At the r2SCAN level, Al substituting for V in Ni3V2O8 in Cmce (1 in 4) shows a unit cell dimension a of 5.757 Å, a cell parameter along the b axis of 11.27 Å, a lattice parameter c of 8.205 Å, an average distance from the dopant site to its 4 nearest neighbors of 1.803 Å and a ΔV_atom/V_atom of -2.766 %. At the r2SCAN+D3(BJ) level, Sc substituting for Mo (site 1 of 2) in TiMo2VS8 in P3m1 (1 in 6) shows a unit cell dimension a of 3.249 Å, a lattice parameter c of 24.15 Å, an average distance from the dopant site to its 6 nearest neighbors of 2.528 Å and a ΔV_atom/V_atom of 1.787 %. According to r2SCAN, orthorhombic NiGe has a unit cell dimension a of 5.326 Å, a cell parameter along the b axis of 3.433 Å, a lattice parameter c of 5.807 Å, a theoretical density of 8.213 g/cc, a mean nearest-neighbor separation of 2.324 Å and a shortest interatomic distance of 2.324 Å. Experiment gives it a = 5.4, b = 3.45, c = 5.85 Å (powder, X-ray diffraction, on the paper's own axes). At the r2SCAN level, Sc5As4S in Immm shows a unit cell dimension a of 3.844 Å, a cell parameter along the b axis of 5.432 Å, a lattice parameter c of 19.21 Å, a theoretical density of 4.609 g/cc, a mean nearest-neighbor separation of 2.704 Å and a mean interatomic distance between arsenic and its 6 nearest neighbouring atoms of 2.716 Å.